Calculated properties

Crystal, Space group, Case, Theory, Result, measured
InGaAlN₃, No. 156, -3% equibiaxial strain in (112̄0), r2SCAN meta-GGA, lattice constant a 3.209 Å; lattice constant c 7.839 Å; density 5.875 g/cm³; mean distance to the nearest neighbour 1.908 Å; shortest distance from In to its first shell of neighbours 2.060 Å; longest distance from In to its first shell of neighbours 2.142 Å, -
MgZr₂Rh, No. 99, +0.5% [110] uniaxial strain, r2SCAN meta-GGA, lattice constant a 3.259 Å; lattice constant c 7.422 Å; density 6.524 g/cm³; mean distance to the nearest neighbour 2.847 Å; shortest distance from Zr to its first shell of neighbours 2.744 Å; longest distance from Zr to its first shell of neighbours 3.821 Å, -
thortveitite-type indium germanate, No. 12, -, r2SCAN meta-GGA, lattice constant a 6.700 Å; lattice constant b 8.825 Å; lattice constant c 4.945 Å; density 5.665 g/cm³; β of the conventional cell 102.5 °; shortest distance from In to its first shell of neighbours 2.125 Å, "a = 6.647, b = 8.773, c = 4.918 Å (300 K, X-ray diffraction, on the paper's own axes)"
Cs₂GeCl₅I, No. 107, -, r2SCAN meta-GGA, lattice constant a 7.706 Å; lattice constant c 10.10 Å; density 3.558 g/cm³; mean distance to the nearest neighbour 2.679 Å; shortest distance from Cl to its first shell of neighbours 2.293 Å; longest distance from Cl to its first shell of neighbours 2.331 Å, -
AgYTe2, R3m, -, r²SCAN+D3(BJ), lattice constant a 4.732 Å; lattice constant c 21.89 Å; density 5.306 g/cm³; mean distance to the nearest neighbour 2.835 Å, "AgYTe2 (trigonal, CuScS2 type, P3m1): density = 6.6 g/cm³ (X-ray)"
ordered Sc₀.₅In₀.₂₅Al₀.₂₅N, No. 6, +2% [010] uniaxial strain, r2SCAN meta-GGA, lattice constant a 5.158 Å; lattice constant b 3.500 Å; lattice constant c 5.988 Å; density 4.420 g/cm³; mean distance to the nearest neighbour 2.003 Å; shortest distance from N to its first shell of neighbours 1.881 Å, -
Hf₃N₄ (hafnium(IV) nitride), No. 12, -0.75% equibiaxial strain in (001), r2SCAN meta-GGA, lattice constant a 10.50 Å; lattice constant b 3.177 Å; lattice constant c 5.653 Å; density 10.80 g/cm³; mean distance to the nearest neighbour 2.145 Å; shortest distance from N to its first shell of neighbours 2.104 Å, "unstrained Hf3N4 (cubic (c-Hf3N4), I-43d): density = 13.06 g/cm³"
ordered Ge₂.₅Si₀.₅N₄, No. 216, -0.75% equibiaxial strain in (111), r2SCAN meta-GGA, lattice constant a 8.102 Å; density 6.287 g/cm³; mean distance to the nearest neighbour 1.871 Å; shortest distance from N to its first shell of neighbours 1.800 Å; longest distance from N to its first shell of neighbours 1.998 Å; strain normal to the (111) plane 0.227 %, -
LaV₂Si₂C, No. 123, -, r2SCAN meta-GGA, lattice constant a 4.075 Å; lattice constant c 5.582 Å; density 5.535 g/cm³; mean distance to the nearest neighbour 2.327 Å, -
ordered Cd₀.₅Zn₀.₅Te, No. 160, -, r2SCAN meta-GGA, lattice constant a 4.470 Å; lattice constant c 44.17 Å; density 5.646 g/cm³; mean distance to the nearest neighbour 2.712 Å, -
zincblende cadmium sulfide, No. 216, +0.8% [111] uniaxial strain, r2SCAN meta-GGA, lattice constant a 5.884 Å; density 4.712 g/cm³; mean distance to the nearest neighbour 2.547 Å; shortest distance from S to its first shell of neighbours 2.547 Å; longest distance from S to its first shell of neighbours 2.550 Å; mean transverse strain -0.249 %, "unstrained CdS (cubic, F-43m): a = 5.825 Å (300 K), density = 4.82 g/cm³"
CsI₂, No. 12, +2% equibiaxial strain in (100), r2SCAN meta-GGA, lattice constant a 7.394 Å; lattice constant b 7.521 Å; lattice constant c 13.09 Å; density 3.730 g/cm³; mean distance to the nearest neighbour 3.341 Å; shortest distance from Cs to its first shell of neighbours 3.839 Å, -
BaMgOPo, No. 186, -, HSE06 hybrid DFT, lattice constant a 4.449 Å; lattice constant c 13.29 Å; density 5.635 g/cm³; mean distance to the nearest neighbour 2.328 Å; shortest distance from O to its first shell of neighbours 1.891 Å; longest distance from O to its first shell of neighbours 1.891 Å, -
CdAl₂SiN₄, No. 121, pressure: 10 GPa, r2SCAN meta-GGA, lattice constant a 4.521 Å; lattice constant c 8.288 Å; density 4.911 g/cm³; mean distance to the nearest neighbour 1.825 Å; mean distance from the Al site to its 4 nearest neighbours 1.887 Å, -
Ga4Te3Se3, P1, at 8 GPa, r2SCAN meta-GGA, lattice constant a 6.596 Å; lattice constant b 6.684 Å; density 6.138 g/cm³; mean distance to the nearest neighbour 2.402 Å; shortest distance from Ga to its first shell of neighbours 2.309 Å; longest distance from Ga to its first shell of neighbours 2.600 Å, -
YPSe4, P-1, at 0.5 GPa, r²SCAN+D3(BJ), lattice constant a 6.652 Å; lattice constant b 6.829 Å; lattice constant c 7.020 Å; density 4.590 g/cm³; mean distance to the nearest neighbour 2.303 Å, -
ordered PbS₀.₂₅Se₀.₅Te₀.₂₅, No. 160, pressure: 3 GPa, HSE06 hybrid DFT, lattice constant a 4.310 Å; lattice constant c 42.22 Å; density 8.411 g/cm³; mean distance to the nearest neighbour 3.020 Å; shortest distance from S to its first shell of neighbours 2.957 Å; longest distance from S to its first shell of neighbours 2.962 Å, -
InGaS2Se, Cm, -, HSE06 hybrid DFT, lattice constant a 3.834 Å; lattice constant b 5.599 Å; lattice constant c 6.859 Å; density 4.250 g/cm³; mean distance to the nearest neighbour 2.366 Å; mean distance from In to its 4 nearest neighbours 2.506 Å, -
1T-hafnium disulfide, -, pressure: 3 GPa, r²SCAN+D3(BJ), lattice constant a 3.578 Å; lattice constant c 5.599 Å; density 6.490 g/cm³; mean distance to the nearest neighbour 2.518 Å; shortest distance from S to its first shell of neighbours 2.518 Å; longest distance from S to its first shell of neighbours 2.518 Å, "HfS2 (1T layered, P-3m1) at ambient pressure: a = 3.63, c = 5.86 Å; HfS2 (P-3m1) at ambient pressure: density = 6.03 g/cm³"
15R-SiC, R3m, at 15 GPa, r2SCAN meta-GGA, lattice constant a 3.019 Å; lattice constant c 37.03 Å; density 3.417 g/cm³; mean distance to the nearest neighbour 1.848 Å; shortest distance from Si to its first shell of neighbours 1.847 Å; longest distance from Si to its first shell of neighbours 1.856 Å, "SiC (15R, R3m) at ambient pressure: a = 3.073, c = 37.7 Å (hexagonal axes), density = 3.21 g/cm³"
PtAu₃, No. 12, +2.4% equibiaxial strain in (001), r2SCAN meta-GGA, lattice constant a 9.736 Å; lattice constant b 3.010 Å; density 19.11 g/cm³; mean distance to the nearest neighbour 2.827 Å; shortest distance from Pt to its first shell of neighbours 2.834 Å; longest distance from Pt to its first shell of neighbours 3.010 Å, -
ordered Mg₀.₅Cd₀.₅SiAs₂, No. 82, -, r2SCAN meta-GGA, lattice constant a 5.913 Å; lattice constant c 10.82 Å; density 4.323 g/cm³; mean distance to the nearest neighbour 2.429 Å, -
ZnAlAsS, R3m, -1.2% biaxial strain in the (0001) plane, r2SCAN meta-GGA, lattice constant a 3.883 Å; lattice constant c 19.18 Å; density 3.964 g/cm³; mean distance to the nearest neighbour 2.348 Å; shortest distance from S to its first shell of neighbours 2.303 Å; longest distance from S to its first shell of neighbours 2.394 Å, -
LuCuSi, No. 194, -, r2SCAN meta-GGA, lattice constant a 4.064 Å; lattice constant c 7.282 Å; density 8.501 g/cm³; mean distance to the nearest neighbour 2.554 Å, "a = 4.13, c = 7.04 Å (diffraction)"